Computed values

r2SCAN predicts that V₆OsSi in Pm-3, no. 200 has a compression modulus of 231 GPa.
r2SCAN predicts that Mn₆Co₅Ga in Cmmm, no. 65 has a total magnetic moment per atom of 2.26 μB/atom.
r2SCAN+rVV10 gives dehydroxylated pyrophyllite (Al₂Si₄O₁₁) in P-1, no. 2 a wavenumber of the lowest optical phonon at the Γ point of 79 cm^-1, a highest phonon frequency at Γ with the non-analytical term correction of 1253 cm^-1 and a cross-plane static permittivity εs of 4.58.
r2SCAN+rVV10 gives Sm₁₀Sb₃Te₃ in P-62m, no. 189 a modulus of rigidity of 38 GPa and an elastic modulus of 97 GPa.
an estimate of Ce³⁺'s light (PBEsol ΔSCF and a learned potential's force constants) predicts that melilite-type Gd₂Be₂GeO₇ has an estimated Stokes shift for trivalent cerium of 0.15 eV and an est. emission FWHM per band (Ce³⁺ doublet, 300 K) of 170 meV.
the study of adsorption in HSE06+D4 (starting from r2SCAN+rVV10's structures) gives the (001) surface of K2AgNbS4 in Fddd an adsorption energy E_ads of CO calculated using HSE06 with the D4 dispersion correction of -0.26 eV.
r2SCAN predicts that Ba₃RhZn₃ in Cmcm, no. 63 has a compression modulus of 22 GPa.
r2SCAN+rVV10 predicts that Sc₅Hf₅Ge₆ in Amm2, no. 38 has a formation enthalpy of -0.83 eV/atom.